Crystal, Symmetry, Method, Result, experimental value
orthorhombic Pt3Au6ZnHg2, Cmm2, DFT (PBEsol), "speed of sound (longitudinal, polycrystalline) 3.333 km/s; transverse wave speed cT in a polycrystalline solid 1.291 km/s; θD from elastic constants 170.4 K", -
tetragonal LaNi2B2C, I4/mmm, r2SCAN+rVV10, heat of formation -0.50 eV per atom, -
LiZnH3, R-3c, HISS, CBM effective mass 0.42 m_0, -
tetragonal SiO2, I4/m, DD-r2SCANH, computed lowest direct bandgap 10.93 eV, "SiO2 (P42/mnm): optical gap = 8.75 eV (single crystal, 290 K, optical absorption threshold)"